Simulation summary

formula  space group  case  method  remark  result  experiment
TlCuSe2  I-42d  -  RPBE  -  formation energy from the elements -0.20 eV atom⁻¹  formation enthalpy -97.22 kJ/mol (298 K, EMF with liquid electrolyte)
rock-salt YbS  Fm3̄m  -  revPBE+D3  -  V/N 20.4 Å³ per atom  volume 22.87 Å³/atom (diffraction)
CaI2  P-3m1  on the r2SCAN+rVV10 structure  HSE06 with spin-orbit coupling  -  theoretical direct gap E_g^dir 4.90 eV  -
L21 Fe₂VSn  -  -  r2SCAN0  -  μ_spin(Fe) 3.19 Bohr magnetons; μ_spin(V) 2.34 Bohr magnetons  -
GaF3  R-3c  -  HSE06  -  theoretical direct gap E_g^dir 7.45 eV  band gap 9.8 eV
wolframite NiWO₄  -  -  r2SCAN+D4  the highest polar mode's  zone-centre transverse optical phonon frequency 852 1/cm  -
EuPO4  P21/c  -  HSE06  -  V/N 11.9 Å³ per atom  volume 11.57 Å³/atom (diffraction)
kagome CsTi₃Bi₅  -  -  PBEsol, Reuss's bound, as under hydrostatic pressure  -  bulk modulus B_0 19 GPa  -
rhombohedral NaLuS₂  R3̄m  -  vdW-DF2  -  formation energy from the elements -2.01 eV atom⁻¹  -
rock-salt AgBr  Fm3̄m  -  r2SCAN+D3  without LO-TO splitting  maximum zone-center phonon frequency (no LO-TO splitting) 90 1/cm  highest zone-centre phonon 79 cm⁻¹ (290 K, far-infrared reflection)
C15 NbCo₂  Fd3̄m  -  PBE+D3  -  V/N 12.3 Å³ per atom  volume 12.95 Å³/atom (diffraction)
chalcopyrite AgAlTe₂  -  -  r2SCAN  -  V/N 30.7 Å³ per atom  volume 29.31 Å³/atom (diffraction)
monoclinic RbAuI₃  C2/m  -  PBE  -  formation energy from the elements -0.69 eV atom⁻¹  -
CsCl-type HfRh  -  -  LAK  -  a 3.295 Å  a = 3.227 Å (CsCl type, X-ray diffraction)
cubic Tl₃TaS₄  I4̄3m  lattice parameters and atomic positions from r2SCAN+rVV10  PBEsol-1/2  -  theoretical E_g 3.59 eV  band gap 2.6 eV
orthorhombic EuZnGeS₄  Fddd  -  r2SCAN+D3  -  V/N 22.3 Å³ per atom  volume 23.04 Å³/atom (296 K, diffraction)